Calculated properties

Q: What does MACE-MPA-0 (machine-learned potential) give for tetragonal CuBa₂TeO₆ (space group I4/mmm) (+1% (110) biaxial strain) (remark: doubtful: it relaxed to a cell whose proportions differ from the given one's by over 8%)?
A: The volume per atom is 14.7 Å^3/atom.
As measured, unstrained CuBa2TeO6 (I4/m) has a volume of 13.50 Å³/atom (diffraction).